Task: estimate the r2SCAN result for CdPtH6 [#148].
Answer: theoretical minimum direct energy gap 2.912 eV

Q: What does HSEsol give for Ta2ZnAl [#38] (remark: without LO-TO splitting)?
A: The top zone-centre optical mode is 387 cm-1.

Task: estimate the r2SCAN result for RbNaI2O6 [#6] (remark: without LO-TO splitting).
Answer: top zone-centre optical mode 804 cm-1

Q: What does B1WC give for Mg2Zn2SSe3 [#156] (-2% uniaxial strain along [11-20])?
A: The theoretical E_g is 2.51 eV.

Task: estimate the r2SCAN result for Cu3SbS4 [#215] (on the lattice of Cu3AsS4).
Answer: electronic density of states near the Fermi level (within about 0.2 eV) 0.175 states/eV per atom

Q: What does PBEsol give for CaAu2Al [#166]?
A: The enthalpy of formation is -0.63 eV per atom.

Q: What does r2SCAN give for Pd [#166]?
A: The mean atomic volume is 15.0 Å^3/atom.
Experimentally, Pd (Fm-3m) has a volume of 14.71 Å³/atom (diffraction).

Task: estimate the CAM-B3LYP result for InGa2AlSb4 [#111].
Answer: theoretical minimum direct energy gap 2.856 eV

Q: What does rSCAN give for HfIrGe [#187]?
A: The electronic density of states near the Fermi level (within about 0.2 eV) is 0.612 states/eV per atom and the Fermi-surface average of v_F is 4.362 10⁵ m/s.

Task: estimate the HSE06 result for MoSeTe [R3m] (-3% biaxial strain in the (0001) plane).
Answer: theoretical minimum direct energy gap 1.870 eV

Q: What does HSE06+D3 give for ZrMoWO8 [P3m1] (remark: doubtful: two programs disagree under rVV10)?
A: The unit-cell parameter c is 6.133 angstrom.

Q: What does PET-OMAD-S+D3(BJ) (machine-learned potential) give for SiSSe [Ima2] (+2% biaxial strain in the (010) plane, other dimensions held) (remark: doubtful: it relaxed to a cell whose proportions differ from the given one's by over 8%)?
A: The ΔE vs. the undeformed cell is 4.031 meV atom⁻¹ and the mean biaxial stress (tension positive) is 1.276 GPa.